{"compound": "Ge3Si2H2I2", "space_group": "P-3m1, no. 164", "method": "r2SCAN+D4", "computed Kane energy of the transition across the least direct gap [eV]": 0.00, "computed height of the onset of absorption above the band gap [eV]": 0.68}
{"compound": "K2NbO3(OH)", "space_group": "P1, no. 1", "method": "DFT-r2SCAN", "density [g/cm³]": 3.65, "energy above competing phases [meV/atom]": 6, "cohesive energy [eV/atom]": 5.00}
{"compound": "rubidium thiocyanate (RbSCN)", "space_group": "P4/nmm, no. 129", "method": "r2SCAN+rVV10", "net magnetic moment [μB/atom]": 0.00}
{"compound": "Y2AsO3F3", "space_group": "P-1", "method": "r2SCAN+D4", "net magnetic moment [μB/atom]": 0.00}
{"compound": "RbAu3Se2", "space_group": "P-3m1, no. 164", "system": "carriers: electrons", "method": "HSE06 with spin-orbit coupling where it matters", "mean electron effective mass [m_e]": 0.45}
{"compound": "NbSeBr", "space_group": "R3m", "method": "r2SCAN+D4", "computed band gap [eV]": 0.85}
{"compound": "RbHSO3", "space_group": "R3m", "method": "DFT-r2SCAN", "formation energy [eV/atom]": -1.52}
{"compound": "Sr2Ga2I", "space_group": "R-3m, no. 166", "method": "DFT-r2SCAN", "volume [Å³/atom]": 30.7}
{"compound": "Pd2PtH2", "space_group": "Cmc21", "method": "DFT-r2SCAN", "volume [Å³/atom]": 10.6}
{"compound": "spinel CuInSnS4", "space_group": "Imma, no. 74", "method": "DFT-r2SCAN", "formation energy [eV/atom]": -0.59}
{"compound": "Rb2Pd3S4", "space_group": "Fmmm, no. 69", "method": "r2SCAN+rVV10 with independent particles and HSE06's gap, at 589 nm", "birefringence at 589 nm, if that lies below the direct gap": 0.275, "refractive index at 589 nm, if that lies below the direct gap": 2.89}
{"compound": "CaScO2", "space_group": "R-3m, no. 166", "method": "DFT-r2SCAN", "root-mean-square Fermi velocity [10⁵ m/s]": 6.01}
{"compound": "Hg(SCN)Cl", "space_group": "Pnma, no. 62", "method": "r2SCAN+D4", "lowest optical vibration [cm⁻¹]": 22, "highest vibration at Γ, with the longitudinal shift [cm⁻¹]": 2155, "total width of the hyperbolic ranges [cm⁻¹]": 137, "lowest polar vibration [cm⁻¹]": 28}
{"compound": "valentinite (antimony trioxide)", "experiment": "size of the birefringence = 0.17 (valentinite, single crystal), refractive index = 2.35 (orthorhombic, at 589 nm)", "method": "r2SCAN with independent particles and HSE06's gap, at long wavelengths", "long-wave birefringence by independent particles": 0.154, "long-wave refractive index by independent particles": 2.16}
{"compound": "CsTc2As2", "space_group": "I4/mmm, no. 139", "method": "a learned potential, harmonic, on a structure that the potential relaxed and DFT didn't", "lowest optical phonon at Γ (negative if imaginary) by a learned potential [cm⁻¹]": 71, "highest phonon at Γ without the LO shift by a learned potential [cm⁻¹]": 305, "lowest phonon among the waves that double the cell (negative if imaginary) by a learned potential [cm⁻¹]": 40, "most imaginary phonon (negative, or 0 if there is none) by a learned potential [cm⁻¹]": 0, "top of the phonon spectrum by a learned potential [cm⁻¹]": 305, "mean phonon frequency by a learned potential [cm⁻¹]": 155}
{"compound": "ZrCu", "space_group": "Cmcm", "experiment": "ZrCu (amorphous, metallic glass): density = 7.33 g/cm³", "method": "DFT-r2SCAN", "density [g/cm³]": 7.39, "energy above competing phases [meV/atom]": 31, "cohesive energy [eV/atom]": 4.93, "states at Fermi level [per eV per atom]": 0.89}
{"compound": "Na3Dy2(BO3)3", "space_group": "C2, no. 5", "method": "DFT-r2SCAN", "static dielectric constant": 10.5}
{"compound": "wurtzite BP", "space_group": "P63mc", "experiment": "BP (zinc blende, F-43m): bulk modulus = 174 GPa (powder, 300 K, XRD in diamond anvil cell)", "method": "PBEsol, Reuss's bound at 300 K", "Reuss bulk modulus at 300 K by PBEsol [GPa]": 165}
{"compound": "lead tellurite (PbTeO3)", "space_group": "P21/m, no. 11", "method": "G0W0 with spin-orbit coupling", "computed band gap [eV]": 3.62}
{"compound": "zinc-blende silver chloride", "experiment": "AgCl (cubic, Fm-3m): formation enthalpy = -127 kJ/mol (298 K)", "method": "r2SCAN+rVV10", "formation energy [eV/atom]": -0.58}
{"compound": "InSiHS", "space_group": "P21/m", "method": "r2SCAN+rVV10", "density-of-states mass of the electrons [mₑ]": 1.13, "electron mass in the lightest direction [mₑ]": 0.22, "electron mass in the heaviest direction [mₑ]": 1.60, "electrons' distance to the next band at their edge [eV]": 1.23, "density-of-states mass of the holes [mₑ]": 3.48, "hole mass in the lightest direction [mₑ]": 0.77}
{"compound": "RbB2F7", "space_group": "C2", "method": "r2SCAN+rVV10", "static dielectric constant": 3.8}
{"compound": "KLa2PaO6", "space_group": "P-3m1, no. 164", "system": "temperature: 300", "method": "Boltzmann equation in PET-MAD, on a structure that the potential relaxed and DFT didn't", "mean lattice thermal conductivity at 300 K by the Boltzmann equation in a learned potential [W/(m K)]": 3.54, "lattice thermal conductivity in its best direction at 300 K by the Boltzmann equation in a learned potential [W/(m K)]": 4.60, "lattice thermal conductivity in its worst direction at 300 K by the Boltzmann equation in a learned potential [W/(m K)]": 1.42, "ratio of the best direction's lattice thermal conductivity to the worst's at 300 K by the Boltzmann equation in a learned potential": 3.24, "mean lattice thermal conductivity with one isotope of each element at 300 K by the Boltzmann equation in a learned potential [W/(m K)]": 3.55, "mean width of the phonons, as a share of their frequency, at 300 K by the Boltzmann equation in a learned potential [%]": 3.4}
{"compound": "ScMg7", "space_group": "R-3m, no. 166", "method": "DFT-r2SCAN", "formation energy [eV/atom]": 0.00}
{"compound": "PdSn2", "space_group": "Fm-3m, no. 225", "experiment": "PdSn2 (phase not stated): superconducting temperature = 3.34 K", "method": "anisotropic Eliashberg theory in PBEsol", "superconducting temperature by anisotropic Eliashberg theory [K]": 0.3}
{"compound": "BiMg2VO6", "space_group": "Cmcm, no. 63", "method": "DFT-r2SCAN", "computed band gap [eV]": 3.73}
{"compound": "NaBaN", "space_group": "P4/nmm", "method": "DFT-HSE06", "computed band gap [eV]": 0.55}
{"compound": "ordered Hg0.5Cd0.5S", "space_group": "Ibam, no. 72", "system": "gap: HSE06, wavelength: 589, thickness: 500", "method": "an independent-particle absorption spectrum (r2SCAN+rVV10, shifted to HSE06's gap)", "Abbe number": 11.1}
{"compound": "Li2PbMgS4", "space_group": "Pmn21, no. 31", "method": "DFT-r2SCAN", "density [g/cm³]": 3.39, "energy above competing phases [meV/atom]": 83, "cohesive energy [eV/atom]": 3.51}
{"compound": "Na2Li3Hg3", "space_group": "P63/mcm, no. 193", "method": "DFT-r2SCAN", "width of the hyperbolic range of photon energy [eV]": 0.00, "chroma C*": 2, "lightness L*": 92, "redness a*": -1, "yellowness b*": 2, "least plasma energy over polarisations [eV]": 4.31}
{"compound": "LuAlF6", "space_group": "P21/m, no. 11", "method": "DFT-r2SCAN", "formation energy [eV/atom]": -4.07}
{"compound": "Na2LiTaS4", "space_group": "I-42m, no. 121", "method": "DFT-r2SCAN", "volume [Å³/atom]": 21.5}